| Compound | Space group | Method | Remark | Result | measured |
|---|---|---|---|---|---|
| tetragonal thallium(III) phosphate (TlPO4) | No. 82 | SG4 | - | Voigt–Reuss–Hill shear modulus 5.36 GPa; VRH Young's modulus 14.53 GPa; C11 28.20 GPa; C12 10.18 GPa; C13 15.28 GPa | - |
| ZrNiSb | P63mc | PET-OMat-S (machine-learned potential) | - | Voigt–Reuss–Hill shear modulus 58.39 GPa; VRH Young's modulus 149.5 GPa; C11 199.0 GPa; C12 97.45 GPa; C13 73.88 GPa; C33 149.9 GPa | - |
| tetragonal Sr2CaSbBrCl2 | No. 123 | PET-OMAD-S (machine-learned potential) | - | Voigt–Reuss–Hill shear modulus 18.18 GPa; VRH Young's modulus 45.64 GPa; C11 68.41 GPa; C12 8.26 GPa; C13 10.08 GPa; C33 88.32 GPa | - |
| TaSe4 | P4/mcc | PET-OMAD-S (machine-learned potential) | - | Voigt–Reuss–Hill shear modulus 33.41 GPa; VRH Young's modulus 79.73 GPa; C11 109.4 GPa; C12 14.28 GPa; C13 7.81 GPa; C33 111.5 GPa | - |
| orthorhombic LaYPtGe | No. 38 | PET-MAD-S 1.6 (machine-learned potential) | - | Voigt–Reuss–Hill shear modulus 29.35 GPa; VRH Young's modulus 77.63 GPa; Poisson's ratio (Voigt–Reuss–Hill average) 0.323; speed of sound (longitudinal, polycrystalline) 3.656 km/s; shear sound speed (polycrystalline) 1.871 km/s; Debye temperature (elastic) 214.8 K | - |
| rutile-type silicon dioxide | - | PET-OMAD-S (machine-learned potential) | - | Voigt–Reuss–Hill shear modulus 203.4 GPa; VRH Young's modulus 491.7 GPa; C11 401.4 GPa; C12 190.8 GPa; C13 179.9 GPa; C33 687.0 GPa | shear modulus = 220 GPa (ultrasonic sound velocities), Young's modulus = 536.2 GPa (stishovite), C11 = 453 GPa (stishovite (rutile structure), 298 K), C12 = 207 GPa (stishovite, Brillouin scattering), C13 = 204 GPa (stishovite, Brillouin scattering), C33 = 762 GPa (single crystal, Brillouin scattering) |
| trigonal TiNbMo4 | No. 164 | PET-OMat-S (machine-learned potential) | - | Voigt–Reuss–Hill shear modulus 59.36 GPa; VRH Young's modulus 162.8 GPa; C11 292.2 GPa; C12 165.7 GPa; C13 184.1 GPa; C33 247.7 GPa | - |
| hexagonal ScHBrI | No. 186 | PET-MAD-S 1.6+D3(BJ) (machine-learned potential) | - | Voigt–Reuss–Hill shear modulus 21.33 GPa; VRH Young's modulus 52.66 GPa; C11 112.2 GPa; C12 30.32 GPa; C13 5.99 GPa; C33 38.23 GPa | - |
| SrPbF6 | R-3 | SevenNet-l3i5 (machine-learned potential) | - | Voigt–Reuss–Hill shear modulus 10.86 GPa; VRH Young's modulus 25.09 GPa; C11 22.34 GPa; C12 -1.46 GPa; C13 13.37 GPa; C33 33.77 GPa | - |
| Mg2ScAg | P4mm | PET-OMat-S (machine-learned potential) | - | Voigt–Reuss–Hill shear modulus 25.23 GPa; VRH Young's modulus 65.09 GPa; C11 72.76 GPa; C12 44.91 GPa; C13 44.20 GPa; C33 57.75 GPa | - |
| Cd4HgS2Se3 | R3m | PET-OMAD-S (machine-learned potential) | - | Voigt–Reuss–Hill shear modulus 14.79 GPa; VRH Young's modulus 40.65 GPa; C11 78.74 GPa; C12 43.44 GPa; C13 38.92 GPa; C33 83.76 GPa | - |
| Ti2NiPd2 | Cm | PET-OMat-S (machine-learned potential) | - | Voigt–Reuss–Hill shear modulus 39.89 GPa; VRH Young's modulus 110.1 GPa; maximum phonon frequency at Γ (simulation cell) 264.0 1/cm; excess enthalpy over a mechanical mixture of C2/m Ti2Ni3 and C2/m Ti2Pd3 24.40 meV/atom; Poisson's ratio (Voigt–Reuss–Hill average) 0.381; speed of sound (longitudinal, polycrystalline) 4.992 km/s | - |
| MgRhCuIn | Pmmm | MACE-MPA-0 (machine-learned potential) | - | Voigt–Reuss–Hill shear modulus 34.16 GPa; VRH Young's modulus 92.10 GPa; Poisson's ratio (Voigt–Reuss–Hill average) 0.348; speed of sound (longitudinal, polycrystalline) 4.312 km/s; shear sound speed (polycrystalline) 2.082 km/s; Debye temperature (elastic) 275.9 K | - |
| tetragonal AgHg2GaS4 | No. 121 | PET-OMAD-S (machine-learned potential) | - | Voigt–Reuss–Hill shear modulus 17.68 GPa; VRH Young's modulus 48.49 GPa; C11 77.73 GPa; C12 58.01 GPa; C13 55.29 GPa; C33 74.38 GPa | - |
| trigonal CaTiTeO6 | No. 149 | SevenNet-0 (machine-learned potential) | - | Voigt–Reuss–Hill shear modulus 40.31 GPa; VRH Young's modulus 105.4 GPa; C11 198.1 GPa; C12 97.85 GPa; C13 49.53 GPa; C33 100.1 GPa | - |
| cubic LiCuS | No. 216 | PET-OMat-S (machine-learned potential) | - | Voigt–Reuss–Hill shear modulus 37.89 GPa; VRH Young's modulus 97.21 GPa; C11 114.8 GPa; C12 54.48 GPa; C44 44.13 GPa; Poisson's ratio (Voigt–Reuss–Hill average) 0.283 | - |
| tetragonal Ag5InSb | No. 123 | PET-OMat-S (machine-learned potential) | - | Voigt–Reuss–Hill shear modulus 13.22 GPa; VRH Young's modulus 37.19 GPa; C11 70.27 GPa; C12 63.39 GPa; C13 62.78 GPa; C33 80.95 GPa | - |
| orthorhombic LaZn2InGe | No. 44 | PET-MAD-S 1.6 (machine-learned potential) | doubtful: the cell is unstable against strain in DFT | Voigt–Reuss–Hill shear modulus 30.48 GPa; VRH Young's modulus 80.69 GPa; Poisson's ratio (Voigt–Reuss–Hill average) 0.324; speed of sound (longitudinal, polycrystalline) 4.026 km/s; shear sound speed (polycrystalline) 2.056 km/s; Debye temperature (elastic) 248.4 K | - |
| HgMnSSe | Cm | PET-OMat-S (machine-learned potential) | not the ground state | Voigt–Reuss–Hill shear modulus 13.66 GPa; VRH Young's modulus 37.55 GPa; maximum phonon frequency at Γ (simulation cell) 262.7 1/cm; Poisson's ratio (Voigt–Reuss–Hill average) 0.374; speed of sound (longitudinal, polycrystalline) 3.418 km/s; shear sound speed (polycrystalline) 1.531 km/s | - |
| monoclinic InGa4AlNP5 | No. 8 | PET-MAD-S 1.6 (machine-learned potential) | - | Voigt–Reuss–Hill shear modulus 50.34 GPa; VRH Young's modulus 126.2 GPa; maximum phonon frequency at Γ (simulation cell) 542.1 1/cm; excess enthalpy over a mechanical mixture of Cm In5AlNP5 and Cm Ga5AlNP5 -40.39 meV/atom; Poisson's ratio (Voigt–Reuss–Hill average) 0.253; hardness (Vickers, empirical estimate) 7.601 GPa | - |
| Ag4Sn2S2TeSe3 | P1 | DFT (PBEsol) | - | Voigt–Reuss–Hill shear modulus 13.18 GPa; VRH Young's modulus 36.40 GPa; maximum phonon frequency at Γ (simulation cell) 283.7 1/cm; excess enthalpy over a mechanical mixture of Cmc21 Ag2SnSSe2 and Cmc21 Ag2SnSTe2 2.402 meV/atom; Poisson's ratio (Voigt–Reuss–Hill average) 0.380; speed of sound (longitudinal, polycrystalline) 3.451 km/s | - |
| Ni6Au3Zn2Cu | C2/m | PET-OMat-S (machine-learned potential) | - | Voigt–Reuss–Hill shear modulus 49.54 GPa; VRH Young's modulus 134.8 GPa; maximum phonon frequency at Γ (simulation cell) 232.6 1/cm; excess enthalpy over a mechanical mixture of P4/mmm Ni2AuZn and P4/mmm Ni2AuCu 5.286 meV/atom; Poisson's ratio (Voigt–Reuss–Hill average) 0.360; speed of sound (longitudinal, polycrystalline) 4.343 km/s | - |
| RbHgAlF6 | P312 | SevenNet-0 (machine-learned potential) | - | Voigt–Reuss–Hill shear modulus 10.95 GPa; VRH Young's modulus 28.84 GPa; C11 60.78 GPa; C12 39.72 GPa; C13 11.41 GPa; C33 26.08 GPa | - |
| rhombohedral TlTaF6 | No. 148 | DFT (PBEsol) | - | Voigt–Reuss–Hill shear modulus 4.01 GPa; VRH Young's modulus 10.93 GPa; C11 18.94 GPa; C12 8.01 GPa; C13 12.52 GPa | - |
| monoclinic Zr3Ir6Fe2Co | No. 12 | PET-OMat-S (machine-learned potential) | - | Voigt–Reuss–Hill shear modulus 106.7 GPa; VRH Young's modulus 274.8 GPa; maximum phonon frequency at Γ (simulation cell) 238.6 1/cm; excess enthalpy over a mechanical mixture of P4/mmm ZrIr2Co and P4/mmm ZrIr2Fe 1.443 meV/atom; Poisson's ratio (Voigt–Reuss–Hill average) 0.287; speed of sound (longitudinal, polycrystalline) 4.921 km/s | - |
| tetragonal MgZrRh | No. 129 | PET-OMat-S (machine-learned potential) | - | Voigt–Reuss–Hill shear modulus 50.47 GPa; VRH Young's modulus 125.8 GPa; C11 153.3 GPa; C12 72.96 GPa; C13 56.55 GPa; C33 95.59 GPa | - |
| triclinic ordered CdS0.25Te0.375Se0.375 | No. 1 | Stillinger-Weber (force field) | - | Voigt–Reuss–Hill shear modulus 27.68 GPa; VRH Young's modulus 70.19 GPa; maximum phonon frequency at Γ (simulation cell) 346.0 1/cm; excess enthalpy over a mechanical mixture of Pmn21 Cd4SSe3 and Pmn21 Cd4STe3 7.813 meV/atom; Poisson's ratio (Voigt–Reuss–Hill average) 0.268; speed of sound (longitudinal, polycrystalline) 3.932 km/s | - |
| tetragonal ordered InAs0.2Sb0.8 | No. 82 | DFT (PBEsol) | - | Voigt–Reuss–Hill shear modulus 21.52 GPa; VRH Young's modulus 55.69 GPa; C11 69.10 GPa; C12 30.35 GPa; C13 35.51 GPa; C33 64.26 GPa | - |
| hexagonal LuVN2 | No. 194 | PET-MAD-S 1.6 (machine-learned potential) | - | Voigt–Reuss–Hill shear modulus 159.2 GPa; VRH Young's modulus 387.2 GPa; C11 438.7 GPa; C12 135.3 GPa; C13 97.73 GPa; C33 509.4 GPa | - |
| cubic Ba2ZnWS6 | No. 225 | PET-MAD-S 1.6 (machine-learned potential) | - | Voigt–Reuss–Hill shear modulus 29.48 GPa; VRH Young's modulus 78.11 GPa; C11 107.6 GPa; C12 57.67 GPa; C44 32.94 GPa; Poisson's ratio (Voigt–Reuss–Hill average) 0.325 | - |
| trigonal NaSrLaBr6 | No. 143 | MACE-MPA-0 (machine-learned potential) | - | Voigt–Reuss–Hill shear modulus 13.39 GPa; VRH Young's modulus 34.92 GPa; C11 43.89 GPa; C12 19.23 GPa; C13 24.36 GPa; C33 43.51 GPa | - |
| cubic SrZn3O4 | No. 221 | MACE-MPA-0 (machine-learned potential) | - | Voigt–Reuss–Hill shear modulus 69.48 GPa; VRH Young's modulus 178.4 GPa; C11 222.0 GPa; C12 95.62 GPa; C44 74.03 GPa; Poisson's ratio (Voigt–Reuss–Hill average) 0.284 | - |